Computed values

crystal & symmetry & case & functional & remark & result & observed \\
\hline
trigonal AlGaInN$_{3}$ & P3m1, No. 156 & - & DFT-r2SCAN & - & hole mass (harmonic mean over directions) 0.647 m_e & - \\
rock-salt YSe & Fm-3m & +2.4% biaxial strain in the (001) plane & DFT-PBEsol & - & density of states within about 0.2 eV of the Fermi level 0.511 states/eV per atom; mean Fermi velocity 8.082 10⁵ m/s; energy relative to the unstrained cell 16.97 meV/atom; mean in-plane stress, positive in tension 4.731 GPa & - \\
InGa3As3Sb & Pmm2 & on the lattice of InGa3P3Sb & DFT-PBE & - & mean distance to the nearest neighbour 2.467 Å; mean distance from the As site to its 4 nearest neighbours 2.462 Å & - \\
mitrofanovite Pt$_{3}$Te$_{4}$ & - & - & PBE+D3(BJ) & - & lattice constant a 4.002 Å; lattice constant c 34.82 Å; density 11.30 g/cm³; mean distance to the nearest neighbour 2.647 Å; shortest distance from Pt to its first shell of neighbours 2.614 Å; longest distance from Pt to its first shell of neighbours 2.726 Å & a = 3.988, c = 35.39 Å (rhombohedral, hexagonal axes) \\
trigonal ordered Ga$_{0.5}$Al$_{0.5}$Sb & P3m1, No. 156 & biaxially strained by -1.5% in the (11-20) plane & PET-OMat-S (machine-learned potential) & - & energy relative to the unstrained cell 4.140 meV/atom; mean in-plane stress, positive in tension -1.483 GPa & - \\
trigonal ordered ZrS$_{0.5}$Se$_{1.5}$ & P3m1, No. 156 & - & GFN1-xTB (tight binding) & doubtful: it relaxed to a cell whose proportions differ from the given one's by over 8% & elastic constant C33 68.45 GPa; elastic constant C44 4.09 GPa; Poisson's ratio (Hill average) 0.365 & - \\
inverse perovskite InSc$_{3}$N & - & biaxially strained by -3% in the (001) plane & DFT-PBE & - & volume 17.1 Å³/atom & unstrained InSc3N (Pm-3m): volume = 17.60 Å³/atom (diffraction) \\
3R-InCuO$_{2}$ & - & biaxially strained by -1% in the (10-10) plane & DFT-PBEsol & - & computed smallest direct gap 0.762 eV & - \\
Ba2CaIrO6 & Fm-3m & - & DFT-PBEsol & not the ground state; doubtful & density of states within about 0.2 eV of the Fermi level 0.388 states/eV per atom; spin polarisation near the Fermi level 24.29 % & - \\
orthorhombic SnZnPSb & Pmm2, No. 25 & - & DFT-PBEsol & doubtful & density of states within about 0.2 eV of the Fermi level 0.082 states/eV per atom & - \\
hexagonal diamond Si & - & uniaxially strained by +0.8% along [0001] & DFT-r2SCAN & without LO-TO splitting & top optical phonon 512 cm-1 & unstrained Si (4-layer polytype, P63/mmc): highest zone-centre phonon = 516 cm⁻¹ (powder, Raman at room temperature) \\
monoclinic B$_{3}$N$_{2}$P & Cm, No. 8 & - & GFN1-xTB (tight binding) & - & volume 7.8 Å³/atom & - \\
wurtzite ZnO & P63mc & +1% uniaxial strain along [11-20] & DFT (LDA) & without LO-TO splitting & top optical phonon 546 cm-1 & unstrained ZnO (P63mc): highest zone-centre phonon = 551.7 cm⁻¹ (single crystal, 10 K, inelastic neutron scattering) \\
trigonal Zn$_{5}$MgS$_{5}$Te & P3m1, No. 156 & - & MACE-MPA-0 (machine-learned potential) & - & lowest optical phonon at the zone centre (negative if imaginary) 22.64 cm⁻¹ & - \\
ordered Ge$_{0.5}$Sn$_{0.5}$SSe & - & 2D sheet & PET-OMAD-S (machine-learned potential) & without LO-TO splitting & top optical phonon 340 cm-1 & - \\
orthorhombic AlCuTi$_{2}$ & Pmmm, No. 47 & - & EAM (force field) & doubtful: it relaxed to a cell whose proportions differ from the given one's by over 8% & shear modulus (Hill average) 33.41 GPa; Young's modulus (Hill average) 90.35 GPa; Poisson's ratio (Hill average) 0.352; longitudinal speed of sound in a polycrystal 5.510 km/s; transverse speed of sound in a polycrystal 2.634 km/s; elastic Debye temperature 349.6 K & - \\
rhombohedral HgPbTe$_{2}$ & R-3m, No. 166 & under 4 GPa pressure & DFT-r2SCAN & - & volume 29.2 Å³/atom & - \\
ilmenite-type MnGeO$_{3}$ & - & under 5 GPa pressure & DFT-PBEsol & - & mean electron mass 0.33 m_e & - \\
monoclinic Y$_{5}$LaO$_{9}$ & Cm, No. 8 & ε$_{biax}$ = +1.6% in the (001) plane, all other strains zero & PET-OMAD-S (machine-learned potential) & - & energy relative to the unstrained cell 7.053 meV/atom; mean in-plane stress, positive in tension 4.798 GPa & - \\
orthorhombic ordered Zr$_{0.25}$Ti$_{0.75}$Si$_{2}$ & Amm2, No. 38 & - & DFT-r2SCAN & - & density 4.275 g/cm³; mean distance to the nearest neighbour 2.503 Å; lattice constant a 7.177 Å; lattice constant b 3.575 Å; lattice constant c 13.91 Å; mean distance from the Zr site to its 10 nearest neighbours 2.760 Å & - \\
Ge-I & - & - & GFN1-xTB (tight binding) & - & Vickers hardness (empirical estimate) 5.075 GPa; longitudinal speed of sound in a polycrystal 4.804 km/s; transverse speed of sound in a polycrystal 2.607 km/s; elastic Debye temperature 298.6 K & Vickers hardness = 8 GPa, longitudinal speed of sound = 5400 m/s, transverse speed of sound = 3.26 km/s, Debye temperature = 360 K (diamond type) \\
cubic PtMg$_{2}$Li & Fm-3m, No. 225 & biaxially strained by +1% in the (001) plane & DFT-PBEsol & without LO-TO splitting & top optical phonon 366 cm-1 & - \\
hexagonal AlNi$_{8}$Lu$_{3}$ & P6$_{3}$/mmc, No. 194 & - & DFT-PBE & - & energy of formation -0.52 eV/atom & - \\
rhombohedral double perovskite TaBiBa$_{2}$O$_{6}$ & - & biaxially strained by -2% in the (0001) plane & PET-MAD-S 1.6 (machine-learned potential) & - & energy relative to the unstrained cell 9.127 meV/atom; mean in-plane stress, positive in tension -4.564 GPa & - \\